* In₂Sc₂YN₅ in R3m, no. 160: DFT-LDA calculated widest gap in the density of states around E_F 0.621 eV, calculated HOMO-LUMO gap 0.621 eV
* H₂CdO₂ in P3̄m1, no. 164, ε_biaxial = -1.6%, strain plane (0001) in the ordered-cell basis: HSE calculated widest gap in the density of states around E_F 3.372 eV, calculated HOMO-LUMO gap 3.372 eV; vs measured: H2CdO2 (P-3m1): band gap 4.45 eV (nanostructure, 40 nm, optical absorption)